Calculated properties

crystal	symmetry	system	measured	theory	remark	result
ordered In0.75Ga0.25P	P3m1	+1% uniaxial strain along [1-100]	-	r²SCAN	-	average lateral strain -0.251 %
Zr12MnCoTe4	P-62m	-	-	AM05	-	calculated bandgap 0.00 eV
WTiO4	Cmmm	+2% uniaxial strain along [001]	-	GGA-PBEsol	-	unit-cell edge length a 6.592 angstrom; b-axis lattice constant 6.811 angstrom; c 2.896 angstrom; ρ_calc 7.554 g/cm³; average distance from each atom to its closest neighbor 1.971 angstrom; shortest W nearest-neighbour distance 1.953 angstrom
GaAlAsBi	I2_12_12_1	-2% biaxial strain in the (001) plane	-	GGA-PBEsol	-	V/N 26.4 Å³/atom
Ca2Zn2S3Se	P3m1	-	-	GGA-PBE	-	direction-averaged optical dielectric constant 5.045; mean long-wavelength refractive index 2.246; lowest ω_opt(Γ) (< 0 if imaginary) 12.27 cm^-1
GeSSe	-	sheet	-	r²SCAN	-	calculated bandgap 0.26 eV
Ti2CN	Pmm2	+1.2% biaxial strain in the (100) plane	-	r²SCAN	-	V/N 10.5 Å³/atom
LaCu2Si2	I4/mmm	+4.5% uniaxial strain along [110]	-	r²SCAN	-	V/N 17.4 Å³/atom
Zn6SeSTe4	P3	-	-	Stillinger-Weber (force field)	-	lowest ω_opt(Γ) (< 0 if imaginary) 72.79 cm^-1
AuIn	Cmmm	at 3 GPa	-	GGA-PBE	-	unit-cell edge length a 5.289 angstrom; b-axis lattice constant 5.289 angstrom; c 2.932 angstrom; ρ_calc 12.62 g/cm³; average distance from each atom to its closest neighbor 2.932 angstrom; shortest Au nearest-neighbour distance 2.932 angstrom
ordered Hg0.2Mg0.8Te	I-4	-	-	HSE06@PBE	-	calculated bandgap 2.42 eV
RbGaO2	Fd-3m	+1% biaxial strain in the (001) plane	-	PET-OMat-S (machine-learned potential)	-	energy relative to the unstrained structure 0.570 meV atom⁻¹; average in-plane stress (tensile positive) 0.489 GPa
TaSiC2	P3m1	-4.5% uniaxial strain along [11-20], other dimensions held	-	LDA	-	average distance from each atom to its closest neighbor 1.919 angstrom; shortest Ta nearest-neighbour distance 2.007 angstrom; distance from tantalum to the furthest atom in its first coordination sphere 2.122 angstrom
ordered Sc0.5Al0.5N	R-3m	-	-	GW (G0W0@PBE)	-	calculated bandgap 1.89 eV
wurtzite indium bismuthide	-	-	-	r²SCAN	doubtful: it includes the strain energy of another functional's geometry	energy relative to the Immm phase -80.50 meV atom⁻¹
2H-Si0.5Ge0.5	-	-	Si0.5Ge0.5 (alloy, amorphous): optical gap = 1.43 eV (film, hydrogenated a-Si,Ge:H, about 50 at.% Ge, magnetron sputtered, Tauc plot)	GW (G0W0@PBEsol)	-	calculated bandgap 0.86 eV
monoclinic HfO2	P21/c	-	-	GGA-PBEsol	-	energy relative to the P42/nmc phase -46.45 meV atom⁻¹
Hf3AlC2 MAX phase	-	-	-	MACE-MPA-0 (machine-learned potential)	-	bulk modulus B 176 GPa
TaRuCoAl	P4mm	+0.75% biaxial strain in the (001) plane	-	GGA-PBEsol	-	unit-cell edge length a 3.090 angstrom; c 5.765 angstrom; ρ_calc 11.10 g/cm³; average distance from each atom to its closest neighbor 2.597 angstrom; shortest Co nearest-neighbour distance 2.585 angstrom; distance from cobalt to the furthest atom in its first coordination sphere 3.090 angstrom
VAlO3	R32	+2% uniaxial strain along [11-20]	-	GGA-PBEsol	-	density of states within about 0.2 eV of the Fermi energy 0.488 states/eV per atom; spin polarisation near the Fermi level 99.99 %; maximum local spin moment 1.457 μB; energy relative to the unstrained structure 3.176 meV atom⁻¹; uniaxial stress (tension positive) 5.709 GPa
BaSr2Ti3O9	P4/mmm	+3% uniaxial strain along [110]	-	GGA-PBEsol	-	V/N 12.3 Å³/atom
Cd2AlIn3O8	R-3m	-	-	PET-MAD-S 1.6 (machine-learned potential)	-	V/N 12.9 Å³/atom
Pt	Fm-3m	-	volume = 15.08 Å³/atom (diffraction)	GGA-PBEsol	-	V/N 15.0 Å³/atom
ZnSnPAs	I2_12_12_1	-1.5% uniaxial strain along [001]	-	GGA-PBEsol	-	unit-cell edge length a 5.740 angstrom; b-axis lattice constant 5.767 angstrom; c 11.35 angstrom; ρ_calc 5.129 g/cm³; average distance from each atom to its closest neighbor 2.425 angstrom; shortest As nearest-neighbour distance 2.443 angstrom